First-principles data

[HSE] Al3B3N3P2As (P1): calculated band gap = 0.74 eV
[HSE06+D3] N (P2₁), at 4 gigapascals: calculated band gap = 8.50 eV; vs measured: N2 (Pa-3): optical gap 8.5 eV (film, 6 K, VUV absorption)
[LDA] CaN6 (Fddd), -3.6% biaxial strain in the (100) plane, other dimensions held: calculated band gap = 3.32 eV
[HSE] Ag₃BiSe₄ (P-43m): calculated band gap = 0.00 eV